Calculated properties

HSE06 with spin-orbit coupling run on RbBa2P5O15 (space group Pc), on the r2SCAN structure finished: calculated least direct gap = 7.18 eV
HSE06 hybrid DFT run on chalcopyrite ZnGeP2 (space group I-42d, tetragonal), using the r²SCAN-relaxed structure finished: calculated least direct gap = 2.04 eV [expt.: smallest direct gap = 2.37 eV (chalcopyrite, 300 K, A transition, pseudodirect material)]
BEEF-vdW run on γ-TiAl (space group P4/mmm) finished: spin moment of Ti = 0.00 μB
PBE0 run on LiBa4Ga5Se12 (space group P-421c, tetragonal) finished: lattice constant a = 13.735 Å, lattice constant c = 6.547 Å [expt.: a = 13.591, c = 6.515 Å (93 K, diffraction)]
revTPSS run on B1 CeS finished: lattice constant a = 5.654 Å [expt.: a = 5.778 Å]
HSEsol run on scheelite-type BaMoO4 (remark: without LO-TO splitting) finished: top optical phonon = 948 cm⁻¹ [expt.: highest zone-centre phonon = 892 cm⁻¹ (spontaneous Raman)]
BLYP run on hydroxyl topaz (Al2SiO4(OH)2) (space group Pnma, orthorhombic) finished: volume = 8.6 Å³ per atom
GGA-PBE run on marcasite FeTe2 (space group Pnnm) finished: energy of formation = -0.17 eV per atom [expt.: formation enthalpy = -0.249 eV/atom (298 K)]
r2SCAN+U run on spinel MnV2O4 finished: bulk modulus = 175 GPa
r2SCAN0 run on Ni2ZrAl (space group Fm-3m, cubic) finished: spin moment of Ni = 0.64 μB
LAK run on rock-salt AgF finished: volume = 15.6 Å³ per atom [expt.: volume = 14.89 Å³/atom (diffraction)]
PBE+D3 run on NaLiHSiB3O8 (space group P21/c, monoclinic) finished: bulk modulus = 62 GPa
r2SCAN+D4 run on Sr2(VO)3(SeO3)5 (space group Pnma, orthorhombic) finished: volume = 14.3 Å³ per atom [expt.: volume = 14.57 Å³/atom (293 K, diffraction)]
r2SCAN0 run on pyrochlore Cd2Re2O7 finished: volume = 11.9 Å³ per atom [expt.: volume = 12.13 Å³/atom (diffraction)]
r2SCAN meta-GGA run on LiEuPSe4 (space group Ama2, orthorhombic) finished: volume = 25.9 Å³ per atom
revPBE run on LaFe4Sb12 (space group Im-3) finished: net moment = 0.06 μB per atom